Calculated properties

Q: What does r2SCAN+U give for Na2BaU2O7 (I4/mmm)?
A: The average volume per atom is 15.9 Å^3/atom.

Task: estimate the r2SCAN+rVV10 result for InSn2Bi (P4/mmm).
Answer: average volume per atom 27.7 Å^3/atom

When KPb2P5O15 (Pc) is measured, the volume is 14.07 Å³/atom (296 K, diffraction).
Task: estimate the DFT-r2SCAN result for KPb2P5O15 (Pc).
Answer: average volume per atom 14.0 Å^3/atom

Task: estimate the DFT-r2SCAN result for Sc2Ag (Cmcm).
Answer: average volume per atom 21.5 Å^3/atom